Simulation summary

Crystal	Symmetry	experiment	Method	B0 [GPa]
In2PSb	No. 160	-	PET-MAD-S 1.6 (machine-learned potential)	51
β-copper monobromide	No. 186	CuBr (zincblende, F-43m): bulk modulus = 39 GPa	r2SCAN+D3(BJ)	53
TiSnO4	Cmmm	-	MACE-MPA-0 (machine-learned potential)	187
Sn4S5Se3	No. 156	-	DFT-LDA	39
Cd6S3Se2Te	No. 157	-	DFT-LDA	57
beryllium monoxide	No. 216	BeO (wurtzite, P63mc): bulk modulus = 220.1 GPa	GGA-PBEsol	217
Fe2CoPd	No. 65	-	MACE-MPA-0 (machine-learned potential)	153
simple cubic arsenic	-	As (R-3m): bulk modulus = 41.2 GPa (single crystal, single-crystal X-ray diffraction in helium at room temperature)	PBE+rVV10L	84
ZB indium monophosphide	-	bulk modulus = 71.1 GPa (zincblende, 300 K, derived from measured elastic constants, ultrasonic wave velocity)	r²SCAN	62
rutile magnesium difluoride	-	bulk modulus = 101.9 GPa (adiabatic)	MACE-MPA-0 (machine-learned potential)	87
titanium	No. 225	Ti (phase not stated): bulk modulus = 109 GPa (120 K)	rev-vdW-DF2	113
Al3BAs4	No. 215	-	PBE+D4	81